First-principles data

According to PBEsol, the (010) surface plane of Mg5 S1 Se4 (space group Immm, #71) (t_film = 8.1 Å) has an ionization potential of 5.24 eV. According to HSE12s, a (110) film of TiNiGe (about 8 Å thick (on the ordered crystal's own axes), with Si for the outermost Ge) has an ionization potential of 4.13 eV. At the HSE12 level, an ultrathin sheet of lithium tin bromide LiSnBr3 (space group Cmc21, #36) (1 layer thick) shows an ionization potential of 7.13 eV. According to TASK, the (11-20) surface plane of Al1 As1 Se1 Zn1 (space group R3m, #160) (t_film = 4.0 Å) has an ionization potential of 6.11 eV. At the PBEsol+D3(BJ) level, the (010) surface plane of Al2 Ga1 In1 P2 Sb2 (space group Cm, #8) (t_film = 8.3 Å) shows an ionization potential of 4.65 eV. According to HSE06, the (10-10) surface plane of potassium yttrium telluride KYTe2 (space group R-3m, #166) (t_film = 5.1 Å) has an ionization potential of 4.36 eV. At the PBEsol level, the (100) surface plane of zirconium selenide ZrSe2 (space group Pca21, #29) (t_film = 6.7 Å) shows an ionization potential of 4.15 eV. Experimentally, ZrSe2 (P-3m1) has an ionisation energy of 6.12 eV (single crystal, (001) face, photoemission). At the HSE12 level, the (110) surface plane of B1 GaN (t_film = 10.5 Å) shows an ionization potential of 5.40 eV. Experiment gives GaN (P63mc) an ionisation energy of 7.5 eV (p-type; sum of electron affinity and band gap). At the HISS level, the (0001) surface plane of CmCl3 (space group P63/m, #176) (t_film = 4.1 Å) shows an ionization potential of 9.44 eV. At the r²SCAN level, the (010) surface of Si (space group P21/m) (3.8 Å film, hydrogen-capped) shows an ionization potential of 5.78 eV. According to r²SCAN, the (100) surface plane of magnesium gallium arsenide MgGaAs (space group C2, #5) (t_film = 14.8 Å) has an ionization potential of 4.49 eV. At the r²SCAN level, an ultrathin sheet of tin iodide SnI2 (space group C2/m, #12) (2-layer) shows an ionization potential of 5.96 eV. When SnI2 (C2/m) is measured, the ionisation energy is 5.64 eV (film, UPS). At the r²SCAN level, the (11-20) surface plane of Cr1 K1 Se1 Te1 (space group R3m, #160) (t_film = 7.9 Å) shows an ionization potential of 3.93 eV. According to PBEsol, the (110) surface plane of Ge1 Mg1 N2 (space group I-42d, #122) (t_film = 6.6 Å) has an ionization potential of 5.33 eV. At the rev-vdW-DF2 level, a sheet of Janus SnSSe (space group P3m1) (3 layers) (remark: doubtful) shows an ionization potential of 6.55 eV. At the HSE06 level, the (11-20) surface plane of As1 Hg2 K2 Sb1 (space group P3m1, #156) (t_film = 9.3 Å) shows an ionization potential of 4.28 eV. At the HISS+SOC level, the (001) surface plane of O4 Pb1 Se1 (space group P21/c, #14) (t_film = 10.5 Å) shows an ionization potential of 9.09 eV. According to PBEsol+D3, an ultrathin sheet of indium gallium selenide InGaSe2 (space group P3m1, #156) (3-layer) (remark: doubtful) has an ionization potential of 5.34 eV. According to HSEsol, the (11-20) surface plane of scandium indium aluminum nitride ScInAl2N4 (space group P3m1, #156) (t_film = 8.3 Å) has an ionization potential of 5.46 eV. At the HSE06 level, a neutral O vacancy (next to 3 Pd) in a sheet of Pd2GeO6 (27-atom cell) (remark: doubtful) shows an ionization potential of 8.47 eV. At the HISS level, an ultrathin sheet of Ga6 In2 S1 Se7 (space group Cm, #8) (1 layer thick) shows an ionization potential of 6.56 eV. At the PBEsol level, the (11-20) surface plane of Bi1 P1 Sc2 (space group P63/mmc, #194) (t_film = 3.8 Å) shows an ionization potential of 5.12 eV. At the TPSS level, a sheet of CdAt2 (space group P-3m1) (1 layer) shows an ionization potential of 5.81 eV. At the PBEsol level, the (100) surface plane of Br4 Cs2 I2 Sn1 (space group I4/mmm, #139) (t_film = 4.0 Å) shows an ionization potential of 6.23 eV.